Calculated properties

According to PET-OMat-S (machine-learned potential), D019 Fe₃Sn (+1% uniaxial strain along [1-100]) (remark: without LO-TO splitting) has a maximum zone-center phonon frequency (no LO-TO splitting) of 265 cm-1.

At the r²SCAN level, Al₄PAsSb₂ (#160) (remark: without LO-TO splitting) shows a maximum zone-center phonon frequency (no LO-TO splitting) of 424 cm-1.

At the BEEF-vdW level, TaRhPtZn (#119) shows a calculated electronic band gap of 0.00 eV.

According to HSE, Ag₂Al₂SSe₃ (#5) (+1.2% uniaxial strain along [100]) has a calculated electronic band gap of 2.49 eV.

According to HSE06+BSE, Ba2CaMoO6 (C2/m) has an Eb^exc of the direct-exciton ground state of 1.097 eV and an E_opt (first bright exciton) of 3.104 eV.

According to PET-OMat-S+D3(BJ) (machine-learned potential), MgVO₃ (#63) (-1% uniaxial strain along [001]) has a volume per atom of 14.2 A^3/atom. In experiments on unstrained MgVO3 (Cmmm), the volume is 13.88 Å³/atom (diffraction).

At the r²SCAN level, ZrNbGe (I4/mmm) shows a volume per atom of 18.6 A^3/atom.

At the GAM level, LaScOTe2 (P4/nmm) (remark: doubtful: it includes the strain energy of another functional's geometry) shows a heat of formation of -1.60 eV atom⁻¹.